Computed values

Q: What does PBE give for a (11$\bar{2}$0)-oriented surface of Co$_{3}$Ge$_{2}$ [P$\bar{6}$m2] (3.9 Å thick)?
A: The net magnetic moment μ is 0.7 Bohr magnetons per atom.

Task: estimate the LDA result for a (001)-oriented surface of B20 MnSi (4.5 Å thick).
Answer: net magnetic moment μ 1.2 Bohr magnetons per atom

Q: What does r2SCAN give for a 2D sheet of CrI$_{3}$?
A: The net magnetic moment μ is 0.8 Bohr magnetons per atom.

Q: What does LDA give for a (110)-oriented surface of NiFe [P4/nmm] (3.5 Å thick)?
A: The net magnetic moment μ is 1.8 Bohr magnetons per atom.

Q: What does HSE06 give for Cs$_{3}$CoF$_{6}$ [Fm$\bar{3}$m] (remark: not the ground state)?
A: The net magnetic moment μ is 0.4 Bohr magnetons per atom.

Task: estimate the PBEsol result for a (100)-oriented surface of TiMnSi$_{2}$ [Pmn2$_{1}$] (3.8 Å thick).
Answer: net magnetic moment μ 0.5 Bohr magnetons per atom

Q: What does PBEsol give for a (101)-oriented surface of BaCo$_{2}$As$_{2}$ [I4/mmm] (3.7 Å thick) (remark: doubtful)?
A: The net magnetic moment μ is 0.4 Bohr magnetons per atom.

Task: estimate the PBE result for a (001)-oriented surface of fcc Co (3.5 Å thick).
Answer: net magnetic moment μ 1.8 Bohr magnetons per atom

Task: estimate the LDA result for the (11-20) surface of CoCu [P-6m2] (8.6 Å film).
Answer: net magnetic moment μ 0.8 Bohr magnetons per atom

Task: estimate the PBEsol result for a (110)-oriented surface of L10 MnGa [P4/mmm] (3.8 Å thick).
Answer: net magnetic moment μ 1.7 Bohr magnetons per atom

Q: What does PBEsol give for a (001)-oriented surface of Co$_{2}$Ni$_{3}$ [Immm] (12.2 Å thick)?
A: The net magnetic moment μ is 1.1 Bohr magnetons per atom.

Task: estimate the PBEsol result for a (100) slab of MoO$_{2}$ (approximately 9 Å thick, with Se on the outermost O sites) (remark: doubtful).
Answer: net magnetic moment μ 0.3 Bohr magnetons per atom

Task: estimate the PBE result for FeCoNi [Imm2].
Answer: net magnetic moment μ 1.6 Bohr magnetons per atom
In the lab, Fe0.333Co0.333Ni0.333 (alloy, Fm-3m) shows a saturation moment per atom of 1.702 μB (5 K, SQUID magnetometry).

Q: What does LDA give for a (010)-oriented surface of CoFe$_{2}$ [Cmmm] (5.9 Å thick)?
A: The net magnetic moment μ is 2.3 Bohr magnetons per atom.

Q: What does LDA give for CrGe$_{2}$Se$_{3}$ [Immm]?
A: The net magnetic moment μ is 0.7 Bohr magnetons per atom.

Task: estimate the r2SCAN result for tetragonal Mn$_{2}$As [P4/nmm].
Answer: net magnetic moment μ 2.0 Bohr magnetons per atom